Computed values

DFT-r2SCAN gives LiAgGa2 (P2/m) a calculated Eg of 0.00 eV.
DFT-r2SCAN predicts that Ag₄BN₂Cl (No. 123) has a calculated Eg of 0.46 eV.
PBE+D3(BJ) gives ScTaSe2Te2 (P-6m2) a calculated Eg of 0.00 eV.
r²SCAN+rVV10 gives ZrTiTa₂Ir₄Si₄ (No. 6) (-2% biaxial strain in the (001) plane) a calculated Eg of 0.00 eV.
DFT (LDA) predicts that CsTiF₃ (No. 221) has a calculated Eg of 0.00 eV.
DFT-PBEsol predicts that Be₃Al (No. 187) has a calculated Eg of 0.00 eV.
rVV10 gives BaPbZr₂O₆ (No. 25) (+3% uniaxial strain along [001], other dimensions held) a calculated Eg of 3.31 eV.
DFT-PBEsol predicts that SrFeCO₂ (No. 123) (-0.75% uniaxial strain along [001]) has a calculated Eg of 0.00 eV.
DFT-r2SCAN gives CsLaMoO₅ (No. 129) a calculated Eg of 3.45 eV.
RPBE predicts that BaSnHf₂O₆ (No. 25) (+1.6% biaxial strain in the (001) plane) has a calculated Eg of 3.12 eV.
RPBE gives Rb₂AgMnF₆ (No. 225) a calculated Eg of 0.00 eV.
DFT-PBE gives a two-dimensional structure of HfSn₂Te₃S₂Se (+1% biaxial strain in its plane) a calculated Eg of 0.00 eV.
DFT-HSE06 predicts that AuCuO (No. 67) has a calculated Eg of 1.38 eV.
optB88-vdW gives Al₄NPAs₂ (No. 160) (at 3 GPa) a calculated Eg of 0.00 eV.
DFT-HSE06 predicts that Pb₂SnTiO₆ (No. 25) (on the lattice of Ba2SnTiO6) has a calculated Eg of 3.06 eV.
PBE+D4 predicts that a two-dimensional structure of LiGaSSe (remark: doubtful: the cell's symmetry or starting geometry may have kept it from a lower structure) has a calculated Eg of 0.00 eV.
HSE06@PBE predicts that SnSi3Ge4 (P-43m) (-2% biaxial strain in the (001) plane) has a calculated Eg of 0.60 eV.
DFT-HSE06 predicts that GaAlAs₂ (No. 156) has a calculated Eg of 1.39 eV.
vdW-DF-C09 predicts that GaAlSb2 (R3m) has a calculated Eg of 0.29 eV.
DFT-HSE06 gives Mg₂CdZn₃O₆ (No. 146) a calculated Eg of 2.94 eV.
HSE06@PBE gives CdZnSSe (P3m1) (-3% biaxial strain in the (0001) plane) a calculated Eg of 1.13 eV. Measurements on Cd0.5Zn0.5S0.5Se0.5 (wurtzite, P63mc) find a band gap of 2.45 eV (film, 300 K, optical transmission).
HSE06@PBE predicts that AlBN₂ (No. 8) (-0.8% biaxial strain in the (100) plane) has a calculated Eg of 4.46 eV.
HSEsol gives PbZnTe₂ (No. 166) a calculated Eg of 0.00 eV.
HSE06@PBE predicts that HfGeSi₂O₈ (No. 1) has a calculated Eg of 5.98 eV.